First-principles data

r²SCAN+rVV10 run on CdOHCl in P-3m1 finished: volume = 15.1 Å³ per atom; vs measured: CdOHCl (P63mc): volume = 14.87 Å³/atom (diffraction)
r²SCAN+rVV10 run on copper indium hafnium sulfide CuInHfS3 in Cmcm finished: volume = 20.4 Å³ per atom
r2SCAN run on strontium magnesium oxide SrMgO2 in Pnma finished: volume = 13.8 Å³ per atom
r2SCAN run on AgInSiSe4 in I-4 finished: volume = 27.6 Å³ per atom
r2SCAN run on actinium rhodium germanide AcRh2Ge2 in I4/mmm, spin-paired calculation finished: volume = 19.8 Å³ per atom
r²SCANh run on aluminum antimonide AlSb in F-43m finished: volume = 29.3 Å³ per atom; vs measured: volume = 28.86 Å³/atom (diffraction)
r2SCAN run on Pb3Cd2S3F4 in C2 finished: volume = 21.3 Å³ per atom
r2SCAN run on GdBO3 in R-3c finished: volume = 12.4 Å³ per atom; vs measured: GdBO3 (P63/mmc): volume = 12.60 Å³/atom (diffraction)
r²SCAN+rVV10 run on Ba3Ge2Si2Te in I-42m finished: volume = 32.8 Å³ per atom
r2SCAN run on magnesium tungsten oxide Mg3WO6 in Ia-3 finished: volume = 10.7 Å³ per atom
r²SCAN+rVV10 run on Cu2GeTe3 in Cc finished: volume = 26.4 Å³ per atom
r2SCAN run on Au-Hg compound AuHg in R-3m finished: volume = 19.8 Å³ per atom